SrNiN (Pnma) by DFT (r2SCAN) (remark: the magnetic order is undecided) => net magnetic moment 0.11 μB per atom
ScGe (scandium germanide) (Cmcm, orthorhombic) by DFT (r2SCAN) => density 5.12 g/cm³, energy above competing phases -40 meV/atom, cohesive energy 4.84 eV/atom, states at Fermi level 0.47 per eV per atom
intermetallic PtAg3 (Pm-3m, cubic) by DFT (r2SCAN) => plasma energy in r2SCAN 7.14 eV, resistivity at 300 K of a square wire 8 nm wide in r2SCAN 16.6 μΩ cm, phonon-limited resistivity at 77 K by Ziman's formula in r2SCAN 0.49 μΩ cm, Drude lifetime of the electrons at 300 K in r2SCAN 36.5 fs, rise of the phonon-limited resistivity with temperature at 300 K in r2SCAN 0.350 % per K, ratio of the highest to the lowest resistivity by direction in r2SCAN 1.00
Al2SbP (R3m) by DFT (r2SCAN) => shear modulus 40 GPa, Young's modulus 100 GPa
Sr2CaSn2N2 (P21/m), (20-1) surface by DFT (r2SCAN) => work function 2.94 eV
intermetallic Sc3MgAg4 (P4/mmm, tetragonal) by DFT-PBEsol => density 6.46 g/cm³, energy above competing phases 13 meV/atom, states at Fermi level 0.73 per eV per atom
InGeS3 (R-3) by Boltzmann equation in r2SCAN+rVV10 => share of the lattice thermal conductivity that is tunnelling between modes at 300 K by the Boltzmann equation in r2SCAN 2.70 %, ratio of the lattice thermal conductivity in r2SCAN with dispersion forces at 300 K in the best direction to that in the worst 3.89, lattice thermal conductivity in its worst direction at 300 K by the Boltzmann equation in r2SCAN 1.97 W/(m K), mean width of the phonons, as a share of their frequency, in r2SCAN with dispersion forces at 300 K 1.9 %, mean lattice thermal conductivity at 300 K by the Boltzmann equation in r2SCAN 5.75 W/(m K)
Sc3AgS (scandium silver sulfide) (Pnma, orthorhombic), (110) face by DFT (r2SCAN) => work function 3.29 eV
CdZnSeS (R3m) by AMSET without the carriers' screening of phonons (r2SCAN's bands fitted to HSE06's, with spin-orbit coupling) => share of polar phonons in the pure crystal's scattering of holes at 600 K 95 %, ratio of the best axis's peak power factor with holes at 600 K by AMSET to the worst axis's at that doping 1.2, peak power factor with holes at 600 K by AMSET along the best axis 11.7 μW/(cm K²), conductivity with 10¹⁹ holes per cm³ at 600 K by AMSET 15 S/cm, mobility with 10¹⁹ holes per cm³ at 600 K by AMSET 10 cm²/(V s)
Na2SO4 (Pnma) by r2SCAN+rVV10 => volume 12.1 Å³ per atom [measured: Na2SO4 (Cmcm): volume = 12.57 Å³/atom (diffraction)]
KSr8 (I4/mmm), (301) surface by DFT (r2SCAN) => work function 2.69 eV
SnIrTe (tin iridium telluride) (P2_1/c, monoclinic) by hybrid DFT (HSE06) => theoretical least direct gap 0.85 eV
La3Ni4Ge4 (lanthanum nickel germanide) (Immm, orthorhombic) by DFT-PBEsol => phonon-limited resistivity at 300 K along the best direction 73.13 μΩ cm, ratio of the highest to the lowest resistivity by direction 1.40, phonon-limited resistivity at 77 K by Ziman's formula 16.69 μΩ cm, rise of the phonon-limited resistivity with temperature at 300 K 0.348 % per K, Drude lifetime of the electrons at 300 K 5.7 fs, plasma energy in PBEsol 3.20 eV
La3GaO6 (lanthanum gallium oxide) (Cmc2_1, orthorhombic) by perturbation theory (r2SCAN) => electronic permittivity, as AMSET was given it 4.0
intermetallic Nd2Mg (Cmcm, orthorhombic) by r2SCAN+rVV10 (remark: 4f moments left out) => largest atomic moment 0.05 μB, magnetisation 0.02 T, size of the spin polarisation at Fermi level 0.00 %
CaMnPF (P4/nmm) by hybrid DFT (HSE06) => theoretical least direct gap 1.86 eV